Calculated properties

Crystal  Space group  Functional  Remark  Result  measured
Co2SiO4  Pnma  r2SCAN  -  Co spin moment 2.58 μB  ordered moment = 3.87 μB (single crystal, for Co, Co1 site (4a), neutron diffraction)
Heusler Co2FeGe  Fm-3m  rVV10  -  Co spin moment 1.40 μB; Fe spin moment 2.82 μB  ordered moment = 2.56 μB (for Fe, 5 K, powder neutron diffraction)
trigonal Br2 Co1  P-3m1  r2SCAN+rVV10  -  Co spin moment 2.58 μB  ordered moment = 2.8 μB (hexagonal, for Co, neutron diffraction)
tetragonal B1 Co2  I4/mcm  PBEsol  -  Co spin moment 0.94 μB  ordered moment = 0.76 μB (tetragonal I4/mcm, for Co, magnetization)
corundum-type Co4Nb2O9  -  BLYP  -  Co spin moment 2.43 μB  ordered moment = 3 μB (for Co, approximate, neutron diffraction)
CdCl2-type CoCl2  R-3m  r2SCAN+rVV10  -  Co spin moment 2.60 μB  ordered moment = 3.1 μB (rhombohedral, for Co, neutron diffraction)
Co3Sn2S2  R-3m  PBE+U  -  Co spin moment 1.23 μB  ordered moment = 0.3 μB (rhombohedral shandite, for Co, earlier transport measurements as cited)
spinel Co3O4  -  rev-vdW-DF2  -  Co spin moment 2.09 μB  ordered moment = 3.26 μB (spinel, powder, for Co, 4.2 K, neutron diffraction)
cubic CoO  Fm-3m  r2SCANh  -  Co spin moment 2.58 μB  ordered moment = 3.8 μB (for Co, bulk)
brownmillerite-type Sr2Co2O5  Ima2  rVV10  -  Co spin moment 2.44 μB; O spin moment 0.33 μB  ordered moment = 3.12 μB (for Co, give or take 0.13, the larger of two, on the octahedral site, at 10 K, by neutron diffraction, on a powder)
tetragonal Co1 Ga3  P4_2/mnm  optB86b-vdW  -  Co spin moment 0.00 μB  -
cubic perovskite RbCoF3  -  RPBE  -  Co spin moment 2.56 μB  RbCoF3 (phase not stated): ordered moment = 3 μB (for Co, 4.2 K)
CoS2  Pa-3  PBE  -  Co spin moment 0.90 μB  ordered moment = 0.85 μB (for Co, neutron diffraction)
L21 Co2FeGa  -  HSE06  -  Co spin moment 1.69 μB; Fe spin moment 3.23 μB  -
perovskite KCoF3  Pm-3m  r2SCAN  -  Co spin moment 2.58 μB  ordered moment = 3.3 μB (perovskite, for Co)
epsilon-CoSi  -  MS2  -  Co spin moment 0.00 μB  -
orthorhombic Co1 Ga2 O4  Imma  r2SCAN  -  Co spin moment 2.54 μB  -
Heusler Co2FeSi  -  PBE  -  Co spin moment 1.37 μB  ordered moment = 1.2 μB (L2_1 full Heusler, for Co, 300 K, XMCD at L2)
BaCoF4  Cmc21  HSEsol  -  Co spin moment 2.61 μB  ordered moment = 3.4 μB (for Co, 4.7 K)
CoB  Pnma  vdW-DF3-opt2  -  Co spin moment 0.00 μB  -
trirutile CoSb2O6  -  r2SCAN0  -  Co spin moment 2.66 μB  ordered moment = 3.3 μB (for Co, give or take 0.2, extrapolated to 0 K, by neutron diffraction)
cubic Co1 Pt3  Pm-3m  r2SCAN+D4  -  Co spin moment 2.29 μB; Pt spin moment 0.30 μB  ordered moment = 1.64 μB (L1_2 ordered, for Co, bulk, chemically ordered, polarized neutron scattering), ordered moment = 0.26 μB (for Pt, polarized neutron diffraction)
rhombohedral Co1 O3 Ti1  R-3  PBE+D3  D3 may have made this false  Co spin moment 2.41 μB  ordered moment = 3.08 μB (ilmenite, for Co, 1.5 K, neutron powder diffraction)
L21 Co2VGa  -  r2SCAN+rVV10  -  Co spin moment 1.11 μB; V spin moment 0.01 μB  -